Simulation summary

Ti5Ni3 (P4/mmm) | HSE06 | frequency of the lowest Γ-point optical mode (negative values denote imaginary frequencies) 67.32 1/cm
Ba2BiNbO6 (C2/m), +1.6% uniaxial strain along [001] | HSE06 | theoretical energy gap 3.03 eV; vs lab value: Ba2BiNbO6 (double perovskite, R-3): band gap = 2.8 eV (film, 300 K, UV-vis-NIR absorption)
Cd4Zn4S5Se3 (R3m) | PET-OMAD-S (machine-learned potential) | frequency of the lowest Γ-point optical mode (negative values denote imaginary frequencies) 20.42 1/cm
Ga2Se2Te (I4_1md), -3% (110) biaxial strain | TPSS | strain energy Es 6.896 meV per atom | average in-plane stress (tensile positive) -1.188 GPa
LaYLuF3Br6 (Cm) | PET-MAD-S 1.6+D3(BJ) (machine-learned potential) | formation enthalpy -3.04 eV per atom
CaCo2Si2 (I4/mmm), +1% uniaxial strain along [110] | MACE-MPA-0 (machine-learned potential) (remark: without LO-TO splitting) | highest Γ-point phonon frequency 333 1/cm
BeCu2Cl4 (I-42m) | MN12-L | theoretical energy gap 1.98 eV
MnHgSeTe (Cm) | SevenNet-l3i5 (machine-learned potential) (remark: doubtful) | formation enthalpy -0.22 eV per atom
GeSi3 (R-3), -0.5% uniaxial strain along [0001] | PBEsol | density of states N(E) averaged over approximately EF ± 0.2 eV 0.134 states/eV per atom | strain energy Es 0.224 meV per atom | σ (uniaxial, tension positive) -0.729 GPa
B2NP (Pmc2_1) | r2SCAN | maximum distance from P to its first-shell neighbors 1.954 angstrom
GaAl2As3 (I-4m2), +1.2% biaxial strain in the (110) plane | PET-OMAD-S (machine-learned potential) | mean phonon thermal conductivity κph at a temperature of 300 K 31.59 W/(m K) | κL perpendicular to c at 300 K 34.23 W/(m K) | average κL at 300 K (isotopically pure) 31.88 W/(m K)
Li3As (P6_3/mmc) | r2SCAN | average volume per atom 16.1 Å3/atom; vs lab value: volume = 16.27 Å³/atom (diffraction)
Al3InN4 (P-43m) | HSE06 | theoretical energy gap 3.76 eV
GaB3N4 (P-43m) | PBEsol | ⟨ε∞⟩ 4.994 | mean phonon thermal conductivity κph at a temperature of 300 K 98.62 W/(m K) | average κL at 300 K (isotopically pure) 109.4 W/(m K) | polarization-averaged long-wavelength refractive index 2.235 | birefringence Δn (ne − no) 0.000
Ti3In2Al (P4/mmm), lattice fixed to that of Sc3In2Al | PBEsol | 300 K lattice-scattering resistivity in the basal plane 36.93 μΩ-cm | phonon-limited electrical resistivity ρc at 300 K 121.1 μΩ-cm | total EPC strength λ 0.441 | conduction-electron mean free path at 300 K 3.030 nm
Hf3Rh2Pt (P4/mmm) | r2SCAN (remark: doubtful) | c-axis length 9.898 angstrom
Sr3Ca3CoCu2Al3 (Cm) | PBEsol | frequency of the lowest Γ-point optical mode (negative values denote imaginary frequencies) 69.11 1/cm
NaIrS2 (P-3m1) | GAM | conduction-band effective mass 0.42 m0
ZrV2C2 (Immm) | r2SCAN | intrinsic resistivity at 300 K 17.6 μΩ-cm
LiICl2 (P63/mmc) | optB88-vdW | conduction-band effective mass 0.53 m0
Na2Mg2PSb (P4mm) | TPSS | formation enthalpy -0.60 eV per atom
LaSH (P-6m2) | DD-r2SCANH | theoretical energy gap 3.30 eV
LaPtGa2Al (Imm2) | optB88-vdW | density of states N(E) averaged over approximately EF ± 0.2 eV 0.465 states/eV per atom
Ti4Pt4In2BiSb (I-4), +4.5% axial strain in the [110] direction | r2SCAN (remark: without LO-TO splitting) | highest Γ-point phonon frequency 255 1/cm
ScZrNi2 (Cmmm) | PBEsol | average volume per atom 15.6 Å3/atom
Mg2Cu3Ge (R-3m) | SG4 | density of states N(E) averaged over approximately EF ± 0.2 eV 0.270 states/eV per atom
Rb2Na4Ag2SO3 (Pm) | r2SCAN+D3(BJ) | conduction-band effective mass 0.70 m0
In3Ga5Sb8 (I-4m2) | r2SCAN | mass density 5.538 g/cm3 | mean NN distance 2.700 angstrom | lattice parameter a 8.894 angstrom | c-axis length 12.64 angstrom | average bond length from In to its 4 closest atoms 2.802 angstrom | average bond length from Ga to its 4 closest atoms 2.685 angstrom
MnP-type PdSi (Pnma), -3.6% uniaxial strain along [001] | r2SCAN (remark: without LO-TO splitting) | highest Γ-point phonon frequency 381 1/cm
Ba2GeS2Se2 (P2_1/m) | r2SCAN | mass density 4.543 g/cm3 | mean NN distance 2.537 angstrom | lattice parameter a 7.037 angstrom | lattice parameter b 6.907 angstrom | c-axis length 9.037 angstrom | lattice angle β of the conventional cell 108.6 degrees
BaYZn3Ag (Cc) | PBEsol | formation enthalpy -0.21 eV per atom
MgNb2O6 (C2/m), lattice fixed to that of MgV2O6 | HISS+SOC | theoretical lowest direct band-gap energy E_dir 6.643 eV; vs lab value: unstrained MgNb2O6 (Pbcn): optical gap = 4.2 eV (single crystal, 15 K, optical absorption edge)